Computed values

TmSc3O6 (space group R3) | r²SCAN | atomic volume 12.1 A^3/atom
KCaFeRu3P4 (space group Pmm2), double counting: fixed, bands: r2scan, kelvin: 600 | r2SCAN+DMFT at 600 K with a fixed double counting | minimum of the magnetic-ion character at the VBM and at the CBM (DMFT, 0 if gapless or if the gap is set by a wide band) 0.00 %
Hf2Se3 (space group Cc) | r²SCAN | ΔEf -1.45 eV atom⁻¹
ramsdellite MnO2 (space group Pnma) | r2SCAN+U with spin-orbit coupling | canting angle 0.04 deg | weak ferromagnetic component of the moment per magnetic ion 0.002 Bohr magnetons
AgMg2InS4 (space group Cm) | r²SCAN | shear elastic modulus 17 GPa | Young's modulus (Y) 47 GPa
SiO2 (space group C2/m) | r²SCAN | shear elastic modulus 83 GPa | Young's modulus (Y) 212 GPa [experiment: SiO2 (P3221): shear modulus = 44.1 GPa (single crystal, Hill average of measured single-crystal constants); SiO2 (amorphous, vitreous): Young's modulus = 73 GPa (298 K)]
Ga2RuO7 (space group P1) | r2SCAN+rVV10 | atomic volume 11.2 A^3/atom
YRhZnSi (space group Cmcm) | r²SCAN | density ρ 6.46 g/cm³ | ΔE vs. competing phases 150 meV/atom | cohesive energy 4.69 eV atom⁻¹ | DOS at EF 0.53 per eV per atom
BaSrTiF6 (space group P21/c) | r2SCAN+U (remark: the magnetic order is undecided) | maximum magnetic moment on an individual atom 1.35 Bohr magnetons | spontaneous magnetization 0.17 T | min(E_non-FM) − EFM 0.0 meV per magnetic atom
NiIn2O5 (space group R-3) | r2SCAN+U | computed band-gap energy 1.17 eV
BaNiC2 (space group P4/mmm) | the RPA on formation and cohesion (on r2SCAN's orbitals) | E_f (RPA) -0.09 eV atom⁻¹ | cohesive energy in the random-phase approximation 5.15 eV atom⁻¹
MgBe5P4 (space group P2/m) | r²SCAN | density ρ 2.33 g/cm³ | cohesive energy 3.87 eV atom⁻¹